First-principles data

Calculations on Y2Sc2O4(OH)2Se [Amm2] with vdW-DF-cx yield an enthalpy of formation of -2.81 eV per atom.
Calculations on GdBiO3 [P42/m] with r²SCAN yield a bulk modulus K of 76 GPa.
With r²SCAN, we obtain for the (100) surface of Sc2CoRu [Fm-3m] a γ_surf of 1.99 J m⁻².
Calculations on Y5Rh4Ge10 [P4/mbm] with r²SCAN yield a bulk modulus K of 116 GPa.
With r²SCAN, we obtain for the (310) TaTc24Sn4 surface [I-43m] a work function Φ of 4.38 eV.
With HSE06, we obtain for Nd3CuO6 [P2/m] (remark: 4f levels left out) a calculated min. direct gap of 2.54 eV.
Calculations on Te3S2O15 [C2/c] with r2SCAN+D4 yield an enthalpy of formation of -1.04 eV per atom.
Calculations on ZnP2 [Pna21] with HSE06 yield a valence-band DOS effective mass m_d* from HSE06 of 1.35 m0, a HSE06 hole complexity factor of 3.9, a HSE06 hole effective mass along the lightest direction of 0.40 m0, a HSE06-calculated hole mass m_h along the highest-mass direction of 0.69 m0, a smallest HSE06-calculated vertical energy distance from the hole band to the next band near the VB edge of 0.00 eV and an assured N_v*K* for holes (HSE06) of 2.2.
With r2SCAN+rVV10, we obtain for NaBa2La2Zn12 [I4/mmm] a net spin moment of 0.00 μB/atom.
With r2SCAN+rVV10, we obtain for the (001) Sc5Te4Se4 surface [C2/m] a work function Φ of 4.69 eV.
Calculations on the (100) surface of ZrIrZn [Cmcm] with LDA yield a γ_surf of 1.70 J m⁻².
Calculations on monoclinic nickel diphosphide [C2/c] (compare: structure) with PBEsol yield a V_0 (PBEsol) of 14.21 Å³ per atom and an E_form at the PBEsol level of -0.435 eV per atom. In the lab, it shows a volume of 14.59 Å³/atom (diffraction) and a formation enthalpy of -40 kcal/mol (298 K).
Calculations on Na2BaMg(PO4)2 [P-3] with r²SCAN yield an enthalpy of formation of -2.81 eV per atom.
With r²SCAN, we obtain for SmNi4Si [Cmmm] an atomic volume of 13.6 Å³ per atom.
With r²SCAN, we obtain for Ti2FeCo3 [R-3m] a maximum local magnetic moment of 2.58 μ_B, a μ_0M of 0.71 T, a Fermi-level spin polarization magnitude of 45 % and an energetic preference for ferromagnetism over the lowest-lying alternative ordering of 76 meV per magnetic atom.
With r2SCAN+rVV10, we obtain for the (10-12) surface of Rb2Hf3Te7 [P63/m] (remark: perhaps lowered by a distortion) a γ_surf of 0.40 J m⁻².
Calculations on LiCaLaWO6 [Pc] with r²SCAN yield an enthalpy of formation of -3.00 eV per atom.
With r²SCAN, we obtain for the (110) surface of LiCuZn4Al2O8 [Pm] a γ_surf of 0.90 J m⁻².
Calculations on PdPt4SiSb [P4/mmm] with r²SCAN yield a bulk modulus K of 204 GPa.
Calculations on the (20-1) Ba23HfN8F24 surface [Cm] with r²SCAN (remark: may be polar) yield a γ_surf of 0.30 J m⁻².
Calculations on Sr39LaCu15CdO64 [C2] with r²SCAN yield a theoretical density of 5.48 g cm⁻³, an energy relative to the most stable decomposition products of 45 meV atom⁻¹ and an atomization energy per atom of 4.91 eV per atom.
With r²SCAN, we obtain for the (001) Ca2NiSi3 surface [C2221] (spin-unpolarized) a work function Φ of 3.65 eV.
Calculations on Ag3NbS4 [Pmn21] with r²SCAN yield a net spin moment of 0.00 μB/atom.
With r²SCAN, we obtain for Zr9SiAs8 [R-3] a net spin moment of 0.00 μB/atom.